Cu(NO3)2·6H2O (P-1): theory against experiment

### Formation energy
| source | value | notes |
|---|---|---|
| r²SCAN+rVV10 | -0.868 eV/atom | calculated |
| r²SCAN+U+rVV10 | -0.897 eV/atom | calculated |
| experiment | -2110 kJ/mol for Cu(NO3)2(H2O)6, or -0.81 eV/atom | formation enthalpy, 298.15 K |

### Volume
| source | value | notes |
|---|---|---|
| r²SCAN+rVV10 | 8.21 Å³/atom | calculated |
| r²SCAN+U+rVV10 | 8.21 Å³/atom | calculated |
| experiment | 8.55 Å³/atom | 93 K, diffraction |

### Density
| source | value | notes |
|---|---|---|
| r²SCAN+rVV10 | 2.22 g/cm³ | calculated |
| r²SCAN+U+rVV10 | 2.22 g/cm³ | calculated |
| experiment | 2.074 g/cm³ | - |